Simulation summary

DFT-PBEsol run on Zr5NiSb3 (space group P63/mcm) finished: D(E) averaged from about 0.4 eV below to about 0.4 eV above E_F = 0.663 states/eV per atom
DFT-PBEsol run on double perovskite InSr2SbO6, neutral strontium antisite on the antimony site (SrSb), 40-atom cell (remark: doubtful: the moment doesn't fit the electron count, so bands are partly filled on this k-mesh) finished: net spin magnetization integrated over the cell = 1.777 μ_B, highest spin moment of any atom = 0.299 μ_B
HSEsol run on aluminium (Al) (space group P31m), neutral vacancy (VAl) (site 3 of 4), 54-atom cell finished: D(E) averaged from about 0.4 eV below to about 0.4 eV above E_F = 0.398 states/eV per atom
DFT-HSE06 run on Zr3SiN (100) surface (space group Cmcm), 6.9 Å film (remark: doubtful: it includes the strain energy of another functional's geometry) finished: surface formation energy = 2.41 J m-2
r²SCAN+SOC run on Ga3In3AsSb5 (space group Cm), neutral arsenic antisite on the gallium site (AsGa) (next to 1 As and 3 Sb), 36-atom cell, from the pure elements (remark: doubtful: it includes the strain energy of another functional's geometry) finished: formation enthalpy = 1.63 eV
mTASK run on Mn2CrC (space group Cmcm) finished: D(E) averaged from about 0.4 eV below to about 0.4 eV above E_F = 0.878 states/eV per atom
TM run on CsCl-type AlPd, gallium atom occupying a palladium lattice site (GaPd), 1 in 16 finished: D(E) averaged from about 0.4 eV below to about 0.4 eV above E_F = 0.307 states/eV per atom
MACE-MPA-0 (machine-learned potential) run on Bi8O8Te3S (space group P4/mmm) finished: bulk modulus = 87 GPa
DFT-PBEsol run on PdAu2Sn4 (space group C2/m), (010) surface, 8.3 Å film finished: work function = 4.42 eV
DFT-HSE06 run on IrFr3F6 (110) surface (space group Fm-3m), 10.2 Å film finished: surface formation energy = 0.23 J m-2
HISS+SOC run on double perovskite CdBa2TeO6 finished: calculated energy band gap = 4.01 eV [expt.: CdBa2TeO6 (I4/m): band gap = 3.3 eV (powder, diffuse reflectance)]
DFT-HSE06 run on Bi2CsBr7 (space group P-1), neutral bromine monovacancy (VBr) (site 4 of 7), 40-atom cell, from the pure elements finished: formation enthalpy = 2.35 eV
DFT-PBEsol run on Al3CuAu2Hf3 (space group P31m) finished: D(E) averaged from about 0.4 eV below to about 0.4 eV above E_F = 0.481 states/eV per atom
DFT-PBEsol run on V2TiHfSe8, neutral hafnium antisite on the vanadium site (Hf(V)) in a sheet, 36-atom cell (remark: doubtful) finished: D(E) averaged from about 0.4 eV below to about 0.4 eV above E_F = 0.478 states/eV per atom, highest spin moment of any atom = 0.898 μ_B
DFT-HSE06 run on dipalladium silicide (Pd2Si) (space group P31m), tungsten atom occupying a palladium lattice site (WPd) (4-fold site), 1 in 18 finished: energy of substitution = 3.54 eV
DFT-HSE06 run on chalcopyrite CGSe finished: bulk modulus = 65 GPa [expt.: bulk modulus = 71 GPa (chalcopyrite)]